Computed values

| compound | symmetry | case | method | remark | highest optical phonon frequency at Γ [cm^-1] | experimental value |
|---|---|---|---|---|---|---|
| HfSiO4 | I-4m2, #119 | - | PBEsol | without LO-TO splitting | 796 | HfSiO4 (I41/amd): highest zone-centre phonon = 1022 cm⁻¹ (powder, Raman spectroscopy) |
| Ba2ZnF6 | P-3m1 | -0.75% uniaxial strain along [0001] | PBEsol | without LO-TO splitting | 446 | - |